We ran r²SCAN on LuSF in R-3m and found that its mean atomic volume is 18.3 Å³/atom. In experiments on it, the volume is 18.72 Å³/atom (diffraction).
When the (010) surface of CuCdAlTe3 in Cm (8.7 Å film) is calculated with r²SCAN, the electron affinity χ is 3.55 eV.
We ran r²SCAN on the (001) surface of HfNbSn in I4/mmm (22.7 Å film) and found that its electronic DOS in a window of about ±0.2 eV centered on the Fermi energy is 0.431 states/eV per atom.
When Mg2Cd3Te5 in Imm2 is calculated with HISS, the theoretical energy band gap is 2.49 eV. Experiment gives Cd0.6Mg0.4Te (alloy, F-43m) a band gap of 2.35 eV (film, 5 K).